First-principles data

Task: estimate the PBEsol result for the (10-11) surface of Mg2In3 (R-3m) (11.5 Å film).
Answer: E_surf 0.66 J m⁻²

Task: estimate the PBEsol result for WInO4 (Cmmm).
Answer: volume per atom 12.0 Å³/atom

Task: estimate the PET-OMat-S (machine-learned potential) result for Cr substituting for Nb (5-fold site) in γ-Nb4N3 (I4/mmm) (1 in 20).
Answer: energy of substitution 1.14 eV

Q: What does r2SCAN+D4 give for the (010) surface plane of strontium zinc oxide (Pnma) (6.6 Å thick film)?
A: The VBM depth below vacuum is 5.04 eV.

Task: estimate the rVV10 result for a Se substitutional on S (Se_S) (next to 2 Ta and 1 W) in Ta3WS6Te2 (P1) (1 out of 24).
Answer: near-Fermi-level density of states (DOS, window half-width ≈ 0.4 eV) 0.539 states/eV per atom

Task: estimate the PBEsol result for the (001) surface plane of lithia (P42/mnm) (12.2 Å thick film).
Answer: VBM depth below vacuum 4.90 eV

Task: estimate the MACE-MPA-0+D3(BJ) (machine-learned potential) result for InGaAl3P5 (Imm2) (remark: without LO-TO splitting).
Answer: ω_max(Γ) 450 1/cm

Task: estimate the RS-DDH result for rock-salt aluminum nitride.
Answer: calculated widest band gap in the vicinity of the Fermi level 6.518 eV and calculated electronic gap between occupied and empty levels 6.518 eV
In the lab, AlN (hexagonal) shows a band gap of 6.2 eV (300 K, direct).

Task: estimate the N12 result for Ir substituting for Al in purple plague (AuAl2) (Fm-3m) (1 in 16).
Answer: near-Fermi-level density of states (DOS, window half-width ≈ 0.4 eV) 0.353 states/eV per atom

Task: estimate the LDA result for a neutral P vacancy (V_P) (site 2 of 2) in Al5P2Sb3 (R3m) (70-atom cell, μi = μi(pure element)) (remark: doubtful: it includes the strain energy of another functional's geometry).
Answer: defect formation energy 3.37 eV

Task: estimate the PET-MAD-S 1.6 (machine-learned potential) result for Ta substituting for Hf (13-fold site) in Hf3Te2 (I4/mmm) (1 in 15) (remark: doubtful: it includes the strain energy of another functional's geometry).
Answer: energy of substitution 1.00 eV

Q: What does MS-PBEl give for Cd substituting for In in ScPt6In (P4/mmm) (1 in 4) (remark: doubtful: it includes the strain energy of another functional's geometry)?
A: The energy of substitution is 0.88 eV.

Task: estimate the PBEsol result for CsRbZn2P2 (P-3m1).
Answer: second-order elastic constant C13 9.96 GPa, second-order elastic constant C33 60.88 GPa, second-order elastic constant C44 16.81 GPa, Hill-averaged Poisson ratio 0.221, longitudinal sound speed in the polycrystalline material 4.170 km s⁻¹ and shear sound speed (polycrystalline) 2.495 km s⁻¹

Q: What does PET-OMat-S (machine-learned potential) give for Zr2Ni2Au (P4/mbm)?
A: The volume per atom is 16.5 Å³/atom.

Task: estimate the LDA result for a Mn substitutional on Ag (Mn_Ag) in AgGa2Se4 (P-42m) (1 out of 4) (remark: doubtful: it includes the strain energy of another functional's geometry).
Answer: energy of substitution -0.22 eV

Task: estimate the LDA result for a (110)-cut slab of Ti2TaIr (approximately 9 Å thick).
Answer: near-Fermi-level density of states (DOS, window half-width ≈ 0.2 eV) 0.990 states/eV per atom

Q: What does HSE06 give for neutral Cu on the Zr site (Cu_Zr) in Cu2MnZrS4 (Fmm2) (calculated in a cell of 32 atoms) (remark: doubtful)?
A: The maximum site-projected spin moment is 4.363 Bohr magnetons.

Q: What does r2SCAN give for L21 MnCu2Al?
A: The volume per atom is 12.9 Å³/atom.
Experimentally, it has a volume of 13.17 Å³/atom (diffraction).

Task: estimate the r2SCAN result for lime (CaO).
Answer: polycrystalline shear modulus in the Voigt-Reuss-Hill approximation 82.03 GPa, E_VRH 199.5 GPa, second-order elastic constant C11 231.9 GPa, second-order elastic constant C12 59.60 GPa, second-order elastic constant C44 79.41 GPa and Hill-averaged Poisson ratio 0.216
In experiments on it, the shear modulus is 81 GPa, the Young's modulus is 200 GPa (ceramic), the C11 is 224 GPa (lime, single crystal, 298 K), the C12 is 62 GPa (200 K), the C44 is 80.32 GPa (rock salt, 298 K, sound velocities) and the Poisson's ratio is 0.21 (lime).

Task: estimate the PBEsol result for a neutral Br vacancy (site 2 of 2) in WTlOBr4 (C2/m) (28-atom cell).
Answer: near-Fermi-level density of states (DOS, window half-width ≈ 0.4 eV) 0.590 states/eV per atom

Task: estimate the HSE06 result for the (100) surface of LuHOSe (P21/m) (10.1 Å film).
Answer: EA 2.40 eV

Q: What does optB88-vdW give for La3Tl4Sn2 (C2/m) (remark: doubtful: it includes the strain energy of another functional's geometry)?
A: The E_form is -0.44 eV per atom.

Task: estimate the HSE12s result for the (010) surface of K2Se5 (C2/m) (12.4 Å film).
Answer: calculated minimum direct energy gap 1.581 eV

Q: What does HISS give for a neutral Se vacancy (V_Se) (next to 3 Ni) in a sheet of IrNi3Se8 (calculated in a cell of 36 atoms) (remark: doubtful)?
A: The work function is 5.91 eV.

Task: estimate the PBEsol result for Ti2CGe MAX phase (P63/mmc).
Answer: near-Fermi-level density of states (DOS, window half-width ≈ 0.4 eV) 0.407 states/eV per atom

Q: What does r2SCAN+D3(BJ) give for a neutral Ag vacancy (V_Ag) in Nb3Mo3AgAl (R3) (32-atom cell, μi = μi(pure element))?
A: The defect formation energy is 2.18 eV.

Task: estimate the PBEsol result for a neutral As vacancy (V_As) in Fr2GeAs2 (C2/c) (calculated in a cell of 30 atoms).
Answer: average outward displacement of the defect's nearest neighbors -0.092 angstrom and largest host-atom relaxation distance 0.215 angstrom

Q: What does PBEsol give for KCo2Se2 (I4/mmm)?
A: The length of lattice vector a is 3.803 angstrom, the cell parameter along the c axis is 13.02 angstrom, the volumetric mass density is 5.555 g cm⁻³, the mean NN distance is 2.511 angstrom and the average distance between K and its 20 nearest neighbours is 3.596 angstrom.
In experiments on it, a = 3.867 Å (powder, Rietveld refinement).

Q: What does PBEsol give for MgCdTeS (Cm) (remark: doubtful)?
A: The hole effective mass (harmonic mean over directions) is 0.608 m_e.

Q: What does r2SCAN give for the (100) surface plane of TaAu5 (C2/m) (6.0 Å thick film)?
A: The work function is 4.42 eV.

Task: estimate the vdW-DF result for a Zr substitutional on Ba (Zr_Ba) (4-fold site) in palmierite-type Ba3Nb2O8 (R-3m) (1 out of 6) (remark: doubtful: it includes the strain energy of another functional's geometry).
Answer: energy of substitution 4.67 eV

Q: What does LDA give for the (001) surface plane of γ-manganese dioxide (C2/m) (6.0 Å thick film) (remark: not the ground state)?
A: The calculated band gap Eg is 0.00 eV.
In the lab, bulk MnO2 (pyrolusite, P42/mnm) shows a band gap of 0.25 eV.